Calculated properties

## Sn2SeO3 (R-3m)
DFT (r2SCAN) results
electron effective mass m*: 0.28 m_e

## Sn3S2Se4 (P-3m1), P_S defect, 12.5% P doping
vdW-DF-C09 results
remark: doubtful: the moment doesn't fit the electron count, so bands are partly filled on this k-mesh
M_tot per cell: 0.787 μB
largest single-site spin moment (m_max): 0.253 μB

## Pb4SnTe5 (C2/m), neutral Pb vacancy (site 2 of 2), 30-atom cell, from the pure elements
DFT (PBEsol) results
remark: doubtful
E_form: 1.4 eV

## roquesite (InCuS2), (110) surface, 5.9 Å thick
hybrid DFT (HSE06) results
VBM depth below vacuum: 6.0 eV
observed: InCuS2 (I-42d): ionisation energy = 5.05 eV

## MgZn4Se3Te2 (Cm), As substituting for Se (next to 4 Zn), 6.67% As
DFT-LDA results
theoretical largest spacing between adjacent energy levels near the Fermi level: 0.993 eV
theoretical ε(lowest unoccupied) − ε(highest occupied): 0.000 eV

## SnCuAg2 (100) (Pmn21), 9.5 Å thick
DFT (PBE) results
electron work function: 4.4 eV

## Ni2HfSb (10-10) (P63/mmc), 10.8 Å thick
WC results
DOS within ~0.2 eV of E_F: 0.703 states/eV per atom

## 2H beta-GaSe, Si_Ga defect, 1-in-16 doping, with -0.8% equibiaxial strain parallel to (0001)
MACE-MPA-0+D3(BJ) (machine-learned potential) results
substitution energy E_sub: 0.7 eV

## ZnCo3Si5 (P3m1)
DFT (PBE) results
lattice constant a: 3.797 angstrom
length of lattice vector c: 9.592 angstrom
density: 5.304 g cm⁻³
mean nearest-neighbor separation: 2.320 angstrom
separation of the closest pair of atoms: 2.286 angstrom

## MoTa3S8, freestanding sheet
DFT (PBEsol) results
mean nearest-neighbor separation: 2.432 angstrom
thickness between the outermost atoms: 3.133 angstrom
lattice constant a: 6.537 angstrom
mean bond length at the Mo site for 6-fold coordination: 2.421 angstrom
mean bond length at the Ta site for 6-fold coordination: 2.449 angstrom

## Sn2CuPt (Pnnm)
PET-OMat-S (machine-learned potential) results
VRH shear modulus G: 34.52 GPa
VRH-averaged elastic modulus E: 93.55 GPa

## Zr2CN (R-3m), B substituting for C, 1 in 7
DFT (PBEsol) results
DOS within ~0.4 eV of E_F: 0.253 states/eV per atom

## SnBa (Cmcm)
DFT (PBE) results
lattice constant a: 5.367 angstrom
lattice parameter b: 12.73 angstrom
length of lattice vector c: 4.722 angstrom
density: 5.272 g cm⁻³
mean nearest-neighbor separation: 3.333 angstrom
separation of the closest pair of atoms: 3.005 angstrom
observed: a = 5.31, b = 12.485, c = 4.65 Å (diffraction, on the paper's own axes)

## zuktamrurite (FeP2)
PET-OMat-S (machine-learned potential) results
cell volume per atom: 13 Å³/atom

## Ir2Co (001) (C2/c), 10.8 Å thick
DFT (PBEsol) results
mean nearest-neighbor separation: 2.576 angstrom
film thickness measured between the outermost atomic centers: 8.581 angstrom
separation of the closest pair of atoms: 2.559 angstrom

## AlNbTiC (P-3m1), W_Ti defect, 1 in every 8 substituted
DFT (r2SCAN) results
lattice constant a: 3.075 angstrom
length of lattice vector c: 13.79 angstrom
average distance from the dopant site to its 3 nearest neighbors: 2.103 angstrom
ΔV/V (per-atom volumes): -0.712 %